CdAu2F12 (C2/c): calculated and measured properties

### Volume
| source | value | notes |
|---|---|---|
| DFT-r2SCAN | 14.6 Å³/atom | calculated |
| experiment | 14.52 Å³/atom | diffraction |